First-principles data

PET-OMAD-S (machine-learned potential) predicts that neutral Vac(Ta) in TaNb2WC2 [No. 156] (24-atom supercell, referenced to the pure elements) has a formation energy of 4.77 eV. LDA gives the beta-Ge3N4 (0001) surface [No. 176] (d_slab = 4.6 Å) an E_vac − E_VBM of 6.34 eV. LDA gives CsHClF [Ima2] (remark: doubtful: it includes the strain energy of another functional's geometry) a heat of formation of -2.04 eV/atom. PW91 predicts that P(S) (site 2 of 3) in wurtzstannite Cu2CdGeS4 (sublattice concentration 1/16) has a calculated widest gap in the density of states around EF of 0.445 eV and a calculated occupied-unoccupied gap of 0.000 eV. In the lab, undoped Cu2CdGeS4 (orthorhombic wurtzite-like, Pmn21) shows a band gap of 2.05 eV (quoted from earlier experiment). PBE predicts that the (100) surface of Ga3Al2P3As2 [Imm2] (7.8 Å film) has an E_vac − E_VBM of 5.16 eV. PBE predicts that the ordered In0.75Al0.25N (11-20) surface [No. 156] (d_slab = 3.4 Å) has a calculated band gap of 1.39 eV. PBE gives wurtzite AlP a heat of formation of -0.63 eV/atom. Experimentally, AlP (zinc blende, F-43m) has a formation enthalpy of -167 kJ/mol, or -0.865 eV/atom (298 K). PBE predicts that simple cubic Ge [Pm-3m] has an electronic density of states near the Fermi level (within about 0.4 eV) of 0.460 states/eV per atom. SevenNet-0 (machine-learned potential) gives rock salt TaC [No. 225] a mean atomic volume of 11.3 Å³/atom. Experiment gives TaC (Fm-3m) a volume of 11.04 Å³/atom (diffraction). r²SCAN gives B11 TiAg [No. 129] an electronic density of states near the Fermi level (within about 0.4 eV) of 0.470 states/eV per atom. RPBE gives Cs(Rb) in ordered Rb0.5Na0.5H [No. 123] (sublattice concentration 1/8) a calculated widest gap in the density of states around EF of 2.064 eV and a calculated occupied-unoccupied gap of 2.064 eV. PBE+D3(BJ) gives Mo2WS6 [No. 8] a calculated density of 6.080 g/cc, a nearest-neighbor distance averaged over all atoms of 2.401 Å, a length of lattice vector a of 5.464 Å, a cell length b of 9.465 Å, a unit-cell parameter c of 6.271 Å and a cell angle beta (conventional cell) of 106.9 deg. LDA predicts that the Ta2NbN3 (010) surface [No. 46] (d_slab = 8.9 Å) has a WF of 4.78 eV. r²SCAN+D3(BJ)-ATM predicts that the (110) surface of rutile GeO2 [P42/mnm] (9.4 Å film) has an electron affinity χ of 5.91 eV. LDA predicts that PtNiTe2 [No. 160] has a mean atomic volume of 20.6 Å³/atom. SevenNet-0 (machine-learned potential) gives ordered Ge0.125Si0.875 [No. 146] a mean atomic volume of 19.1 Å³/atom. PBEsol predicts that the AgTaO3 (11-20) surface [No. 167] (d_slab = 5.5 Å) has a nearest-neighbor distance averaged over all atoms of 1.950 Å, a geometric slab thickness excluding atomic radii of 4.818 Å and a shortest nearest-neighbor distance of 1.829 Å. PBE0@PBE gives the Rb4HCl3 (110) surface [No. 123] (d_slab = 16.2 Å) a calculated minimum vertical band gap of 4.710 eV. PBE predicts that Co3Mn [No. 221] (remark: doubtful) has an electronic density of states near the Fermi level (within about 0.2 eV) of 1.930 states/eV per atom and a Fermi-surface average of vF of 2.204 10⁵ m/s. r²SCAN predicts that Bi(Ge) (site 1 of 4) in ordered Sn0.125Si0.375Ge0.5 [No. 1] (sublattice concentration 1/16) has a length of lattice vector a of 4.041 Å, a cell length b of 7.022 Å, a unit-cell parameter c of 7.037 Å, an average bond length at the dopant site (4 nearest neighbors) of 2.713 Å and an atomic volume change ΔΩ/Ω0 of 2.495 %. EAM (force field) predicts that the FeCo (110) surface [No. 221] (d_slab = 11.9 Å) has a surface energy of 1.75 J m⁻². PBE gives the CdSnSb2 (11-20) surface [No. 160] (d_slab = 4.7 Å) an E_vac − E_VBM of 4.92 eV. PBEsol gives an ultrathin sheet of ordered GaTe0.5Se0.5 [No. 160] (3-layer stack) a calculated minimum vertical band gap of 0.601 eV. In the lab, GaTe0.5Se0.5 (alloy, monoclinic, C2/m) shows a band gap of 1.8 eV (nanostructure, photoluminescence). PBEsol gives Cd(Ga) in ordered Ga0.5Al1.5O3 [No. 146] (sublattice concentration 1/4) a length of lattice vector a of 4.872 Å, a unit-cell parameter c of 13.20 Å, an average bond length at the dopant site (6 nearest neighbors) of 2.189 Å and an atomic volume change ΔΩ/Ω0 of 2.260 %. PBEsol gives the hexagonal close-packed Al (0001) surface (d_slab = 9.4 Å) (remark: doubtful) an electronic density of states near the Fermi level (within about 0.2 eV) of 0.519 states/eV per atom. r²SCAN predicts that neutral Vac(N) (site 1 of 6) in GaAl2N3 [No. 8] (36-atom supercell, referenced to the pure elements) has a formation energy of 4.74 eV. PET-OMat-S (machine-learned potential) gives LaFe2Ge2 [I4/mmm] a heat of formation of -0.46 eV/atom. SevenNet-l3i5 (machine-learned potential) gives the (001) surface of SnGeO4 [I41/a] (10.9 Å film) a surface energy of 0.40 J m⁻². revTPSS predicts that the (100) surface of InAl2PAs2 [I-4m2] (6.1 Å film) (remark: doubtful: the gap is so narrow that the bands may be crossed or inverted) has a calculated minimum vertical band gap of 0.624 eV. PBE gives ScInAl2N4 [No. 10] (remark: doubtful: it includes the strain energy of another functional's geometry) a heat of formation of -0.89 eV/atom. PBEsol predicts that the NaBi (110) surface [No. 123] (d_slab = 4.8 Å) has a surface energy of 0.29 J m⁻². PBE predicts that the (001) surface of TiTa2Si6 [C222] (19.7 Å film) (remark: doubtful: it includes the strain energy of another functional's geometry) has a surface energy of 2.37 J m⁻².